Calculated properties

Crystal, Symmetry, Case, experiment, Functional, Volume [Å³/atom]
Hf2TiGeO8, P2, -1.5% uniaxial strain along [001], -, PET-MAD-S 1.6 (machine-learned potential), 12.4
trigonal Se, P3221, +1.6% uniaxial strain along [11-20], unstrained Se (P3121): volume 26.10 Å³/atom (diffraction), PBE+D4, 24.5
TiO₂, "Pnma, No. 62", -, TiO2 (P42/mnm): volume 10.38 Å³/atom (diffraction), MACE-MPA-0+D3(BJ) (machine-learned potential), 17.0
CPb2O6, C2, -, -, GGA-PBEsol, 11.6
δ2-MoN, -, -, MoN (P63mc): volume 10.01 Å³/atom (diffraction), CHGNet 0.3.0 (machine-learned potential), 10.2
MgZnSiO₄, "Imma, No. 74", [010] axis strained uniaxially by -2.4%, -, rigid-ion Morse (force field), 9.4
YB₆, "Pm3̄m, No. 221", -, -, PET-OMAD-S (machine-learned potential), 9.7
CuAl2-type Zr₂Ni, -, -, volume 18.47 Å³/atom (diffraction), LAK, 19.3
ordered NiIn₀.₅Al₀.₅, "P4/mmm, No. 123", -, -, MACE-MPA-0 (machine-learned potential), 13.9
CaMgAsI, "Pmm2, No. 25", -, -, PET-OMat-S (machine-learned potential), 37.4
B1 VC, -, at 10 gigapascals, VC (Fm-3m) at ambient pressure: volume 9.14 Å³/atom (diffraction), GGA-PBEsol, 8.5
ZnGeSi₂N₄, "I4̄, No. 82", at 8 gigapascals, -, GGA-PBEsol, 10.7
Ba₃CaTa₂O₉, "P6₃/mmc, No. 194", -, -, MACE-MPA-0 (machine-learned potential), 16.1
Ag₂PtGa, "F4̄3m, No. 216", -, -, LDA, 15.4
zinc blende CdSe, "F4̄3m, No. 216", -, CdSe (P63mc): volume 28.05 Å³/atom (diffraction), PBE+D3, 28.4
LiAlH4, I41/a, +1% uniaxial strain along [001], unstrained LiAlH4 (P21/c): volume 11.47 Å³/atom (diffraction), GGA-PBEsol, 8.5
YSc₂InN₄, "P2/m, No. 10", +0.75% isotropic strain within the (001) plane, -, LAK, 13.0
Cu₂ScGaO₄, "P3̄m1, No. 164", -, -, GGA-PBE, 12.2
SrCa2F6, P-3m1, -2.4% biaxial strain in the (0001) plane, -, GGA-PBE, 14.6
GaAl2Sb2As, Imm2, -, -, PET-OMat-S (machine-learned potential), 27.9
tetragonal WO₃, "P4/nmm, No. 129", -0.8% isotropic strain within the (001) plane, unstrained WO3 (P4/nmm): volume 13.83 Å³/atom (diffraction), r²SCAN, 13.8
PtNi₃SiGe₃, "Pm, No. 6", -, -, r²SCAN, 13.8
ordered PbS₀.₂₅Se₀.₂₅Te₀.₅, "Pmm2, No. 25", -0.8% isotropic strain within the (010) plane, -, r²SCAN, 31.0
Ge, Ia-3, -3% biaxial strain in the (111) plane, "unstrained Ge (Fd-3m): volume 22.64 Å³/atom (298 K, diffraction)", GFN1-xTB (tight binding), 21.8